[PBEsol] ordered In₀.₅Ga₀.₅P₀.₅As₀.₅ (space group Pm): volume per atom = 23.9 Å^3/atom
[revPBE+D3(BJ)] β-gallium monoselenide: volume per atom = 24.1 Å^3/atom; vs lab value: volume 24.13 Å³/atom (diffraction)
[PBEsol] Nb₂MoVO₈ (space group Pm), -1% [100] uniaxial strain: volume per atom = 11.0 Å^3/atom
[r²SCAN+rVV10] PbBeS₂ (space group P6̄m2): volume per atom = 24.7 Å^3/atom
[LDA] InAlO₃ (space group R3), +2.25% (0001) biaxial strain: volume per atom = 10.9 Å^3/atom
[PET-MAD-S 1.6 (machine-learned potential)] GaBP₂ (space group P3m1): volume per atom = 15.7 Å^3/atom
[PBE] V3MnAs2 (space group Pm): volume per atom = 14.3 Å^3/atom
[MACE-MPA-0 (machine-learned potential)] CaCu5-type YNi₅: volume per atom = 13.7 Å^3/atom; vs lab value: volume 13.58 Å³/atom (diffraction)
[PBEsol] hP12-tungsten diboride, pressure: 8 GPa: volume per atom = 8.9 Å^3/atom; vs lab value: WB2 (P63/mmc) at ambient pressure: volume 8.91 Å³/atom (diffraction)
[r2SCAN] ordered Si₀.₅Ge₀.₅ (space group Cm): volume per atom = 21.4 Å^3/atom
[SevenNet-0 (machine-learned potential)] hafnium(IV) silicate (space group P6̄m2), -1% (101̄0) biaxial strain: volume per atom = 23.2 Å^3/atom; vs lab value: unstrained HfSiO4 (I41/amd): volume 10.73 Å³/atom (diffraction)
[r2SCAN] carbon (space group Fd3̄m), pressure: 2 GPa: volume per atom = 5.6 Å^3/atom; vs lab value: C (Fd-3m) at ambient pressure: volume 5.67 Å³/atom (diffraction)
[PBEsol] trititanium pentaoxide (space group C2/m), +1% (100) biaxial strain: volume per atom = 10.8 Å^3/atom; vs lab value: unstrained Ti3O5 (C2/m): volume 10.93 Å³/atom (diffraction)
[PET-MAD-S 1.6 (machine-learned potential)] MoTiN₂ (space group P6̄m2): volume per atom = 9.6 Å^3/atom
[LDA] AgTe₂Se (space group I4/mmm): volume per atom = 24.3 Å^3/atom
[PET-MAD-S 1.6 (machine-learned potential)] In3Al2GaN3As3 (space group Cm): volume per atom = 18.9 Å^3/atom
[r2SCAN] TaW₂Mo (space group C2/m), C2/m-ordered, unlike-pair fraction 67%: volume per atom = 16.3 Å^3/atom
[PBEsol] LuAlHfO₅ (space group Amm2), pressure: 4 GPa: volume per atom = 12.6 Å^3/atom
[PBE] TaMnCoAl (space group F4̄3m), +1.5% [110] uniaxial strain: volume per atom = 13.3 Å^3/atom
[PET-OMat-S (machine-learned potential)] α-chromium sesquioxide, -0.5% (0001) biaxial strain: volume per atom = 10.2 Å^3/atom; vs lab value: unstrained Cr2O3 (R-3c): volume 9.65 Å³/atom (diffraction)
[PBEsol] ordered Hf₀.₂₅Zr₀.₂₅Ti₀.₅O₂ (space group Amm2): volume per atom = 10.3 Å^3/atom
[r²SCAN+rVV10] rock-salt zirconium(III) nitride: volume per atom = 12.0 Å^3/atom; vs lab value: volume 11.99 Å³/atom (diffraction)
[PET-OMat-S (machine-learned potential)] CsCl-type CuZr, -1% [110] uniaxial strain: volume per atom = 17.4 Å^3/atom
[PET-OMat-S+D3(BJ) (machine-learned potential)] Sc2AlN3 (space group I4/mmm), -2.4% biaxial strain in the (110) plane: volume per atom = 10.0 Å^3/atom